According to r2SCAN meta-GGA, barium iron tantalate (P4/mmm) (remark: not the ground state) has a mean atomic volume of 13 Å³ per atom.
According to GGA-PBEsol, Ba4Mg3Cu (P4/mmm) has a density of states N(E) averaged over approximately EF ± 0.2 eV of 1.010 states/eV per atom.
According to HSE06 hybrid DFT, HfBaS4 (C2/c) has an average distance from the Hf site to its 6 nearest neighbors of 2.548 Å.
According to DFT-LDA, Ga3Co2Fe (P4/mmm) has a magnetic moment per atom of 0.0 Bohr magnetons per atom.
According to HSE06 hybrid DFT, LaOs2Ga2C (P4/mmm) has a density of states N(E) averaged over approximately EF ± 0.2 eV of 0.447 states/eV per atom, a G_Hill of 114.3 GPa, an E_VRH of 282.6 GPa, a stiffness matrix element C11 of 390.9 GPa, a stiffness matrix element C12 of 154.0 GPa and a stiffness matrix element C13 of 80.48 GPa.
At the GGA-PBEsol level, Ag2PbMo2O8 (R-3m) shows a mean atomic volume of 15 Å³ per atom.
According to r²SCAN-L, CoIrNi6 (P4/mmm) has a density of states N(E) averaged over approximately EF ± 0.2 eV of 1.418 states/eV per atom, a spin polarisation near the Fermi level of -64.94 % and a maximum local spin moment of 1.801 μ_B.
At the GGA-PBEsol level, Rh3Ta (P6_3/mmc) shows a mean atomic volume of 14 Å³ per atom. Measurements on Rh3Ta (Pm-3m) find a volume of 14.38 Å³/atom (diffraction).
According to LDA (VWN), Ni7Mo (Fm-3m) has a density of states N(E) averaged over approximately EF ± 0.2 eV of 1.347 states/eV per atom and a maximum local spin moment of 0.001 μ_B.
At the TASK level, CdGeAl2O5 (P3m1) shows an electron effective mass m* of 1.69 m₀.
At the GGA-PBEsol level, IrIn3O (R-3c) shows a formation energy of -0.3 eV/atom.
At the GGA-PBEsol level, Ag6SeO6 (R-3) (-1% biaxial strain in the (11-20) plane) shows a theoretical bandgap energy of 0.0 eV.
According to PBE0, Al3InSbAs3 (P3m1) has a theoretical smallest direct gap of 1.718 eV.
At the GGA-PBEsol level, Ce2Ru2Al2C (C2/m) shows an average distance from the Ce site to its 2 nearest neighbors of 2.685 Å.
At the HSE06 hybrid DFT level, RhAuSe2 (P6_3/mmc) (+4.5% shear strain between [0001] and [11-20]) shows a theoretical bandgap energy of 0.9 eV.
At the GGA-PBEsol level, InZnAgPd (F-43m) (remark: without LO-TO splitting) shows a top zone-centre optical mode of 160 cm-1.
According to SCAN, Cr3Si (Pm-3n) (+1% biaxial strain in the (001) plane) has a mean atomic volume of 11 Å³ per atom. In the lab, unstrained Cr3Si (Pm-3n) shows a volume of 11.81 Å³/atom (diffraction).
According to BEEF-vdW, Cu3Pt4Cr (I4/mmm) has a magnetic moment per atom of 0.3 Bohr magnetons per atom.
At the MS-PBEl level, PtNiAl2 (Fm-3m) shows a formation energy of -0.9 eV/atom.
At the GGA-PBEsol level, CuLuBaS3 (Cmcm) shows a mean atomic volume of 22 Å³ per atom.
At the GGA-PBEsol level, enargite-type copper selenophosphate shows a G_Hill of 30.34 GPa, an E_VRH of 80.25 GPa, a Poisson's ratio (Hill) of 0.322, a polycrystalline longitudinal sound velocity of 4.549 km/s, a transverse sound velocity vt of the polycrystalline aggregate of 2.329 km/s and a Debye temperature (elastic) of 286.4 K.
At the revTPSS level, BeRbP (P6_3/mmc) shows a mean atomic volume of 22 Å³ per atom.
At the GGA-PBEsol level, SnCoRh2 (I4/mmm) shows a magnetic moment per atom of 0.6 Bohr magnetons per atom. In the lab, it shows a saturation moment per atom of 0.61 μB.
At the MACE-MPA-0 (machine-learned potential) level, Ag4CuCl5 (R3m) shows a mean atomic volume of 26 Å³ per atom.
At the vdW-DF3-opt1 level, KClF6 (R-3m) (remark: doubtful: it includes the strain energy of another functional's geometry) shows a formation energy of -1.4 eV/atom.
At the r2SCAN meta-GGA level, V2Ti2C3 (C2/m) (-2.25% biaxial strain in the (001) plane) shows a theoretical bandgap energy of 0.0 eV.
At the PBEsol+DMFT level, Ni3N (P6322) (-3% uniaxial strain along [11-20]) shows a long-time d-shell moment in the paramagnet (maximum over sites) of 0.094 μ_B, a max. d-shell μ_inst of 1.072 μ_B and a quasiparticle mass renormalisation of 1.537.
According to r2SCAN meta-GGA, Al3Co4Ti (P4/mmm) has a density of states N(E) averaged over approximately EF ± 0.2 eV of 0.595 states/eV per atom.
According to DFT-LDA, C5H5FIN (P2_1/m) (remark: doubtful) has a mh* (harmonic average over directions) of 3.094 m₀.
According to DFT-LDA, NiCu2O2 (C2/c) (spins parallel) has a maximum local spin moment of 1.289 μ_B.
At the r2SCAN meta-GGA level, potassium metaaluminate (Pbca) (-1.6% biaxial strain in the (001) plane) shows a ΔE vs. the undeformed cell of 2.446 meV per atom and a mean biaxial stress (tension positive) of -1.758 GPa.
At the PET-MAD-S 1.6 (machine-learned potential) level, HfSn3S6Te2 (P3m1) (remark: doubtful: it includes the strain energy of another functional's geometry) shows a formation energy of -0.7 eV/atom.